Calculated properties

ordered SrHf0.5Zr0.5O3 (space group P21/c) was studied in hybrid DFT (HSE06), where its calculated band gap equals 5.55 eV.
Within DFT (r2SCAN), a (100)-oriented Sr3SbBr3 surface (space group I4132) is found to have a surface energy of 0.26 J/m2.
Within r2SCAN+U, VSiO3 (space group C2/c) is found to have a net moment of 0.00 μB/atom.
a (10-11)-oriented CaGa2Sb2 surface (space group R-3m) was studied in DFT (r2SCAN), where its surface energy equals 0.65 J/m2.
LuRh2Pb (space group Fm-3m) was studied in DFT (PBEsol), where its energy of formation equals -0.55 eV/atom.
Within r2SCAN+rVV10, Cs2LiLuCl6 (space group Fm-3m) is found to have a net moment of 0.00 μB/atom.
Within DFT (r2SCAN), LiAgAu2Ti2O6 (space group C2/m) is found to have an energy of formation of -2.03 eV/atom.
Hg3Ti6N4 (space group P63/mmc) was studied in DFT (PBEsol), where its volume equals 13.0 Å³/atom.
a (001)-oriented Sr29Ac2O32 surface (space group C2/m) was studied in DFT (r2SCAN), where its surface energy equals 0.59 J/m2.
Within DFT (r2SCAN), PdInSb (space group P42/mmc) is found to have a net moment of 0.00 μB/atom.
Within DFT (r2SCAN), SrCa2Ni3Ir3 (space group C2) (face: (0 0 1)) is found to have a surface energy of the lowest termination of (001) of 0.68 J/m² and a work function of the lowest termination of (001) of 1.79 eV.
Within DFT (r2SCAN), Nb5Re2Os (space group I4/mmm) is found to have a volume of 16.5 Å³/atom.
Within r2SCAN+rVV10, RbInSb (space group C2/m) is found to have a density of 5.09 g/cm³ and a cohesive energy of 2.59 eV/atom.
Within r2SCAN+rVV10, a (0001)-oriented Na4Zr4In3N2 surface (space group P3m1) is found to have a surface energy of 0.39 J/m2.
a (031)-oriented ordered K0.5Na2.5As surface (space group Immm) was studied in r2SCAN+rVV10 (remark: may be polar), where its surface energy equals 0.39 J/m2.
MgAl6GeN8 (space group P21) was studied in HSEsol, where its volume equals 10.5 Å³/atom.
TlGeCl3 (space group P212121) was studied in hybrid DFT (HSE06), where its calculated band gap equals 3.74 eV.
Zr7Pb3C4H4 (space group P-3m1) was studied in DFT (PBEsol), where its net moment equals 0.00 μB/atom.
Within DFT (r2SCAN), a neutral oxygen-site vacancy in La4Pt6O19 (space group I23) (oxygen-rich environment) is found to have a defect formation energy of 1.98 eV.
Within r2SCAN+rVV10, Ba4Sr12LaAsS16 (space group P-1) is found to have a volume of 28.7 Å³/atom.
AuPS (space group Pnma) was studied in DFT (r2SCAN), where its energy of formation equals -0.14 eV/atom.
calcite-type ytterbium orthoborate was studied in DFT (r2SCAN) (remark: the magnetic order is undecided), where its largest atomic moment equals 0.93 μB, its magnetisation equals 0.20 T and its lead of parallel spins over the best other order equals 0.0 meV per magnetic atom.
delafossite silver aluminium oxide (space group R-3m) was studied in DFT (r2SCAN), where its volume equals 11.0 Å³/atom. Experiment gives AgAlO2 (P63/mmc) a volume of 11.09 Å³/atom (diffraction).
Within DFT (r2SCAN), Na3YIn2S6 (space group C2/m) is found to have a calculated band gap of 2.55 eV.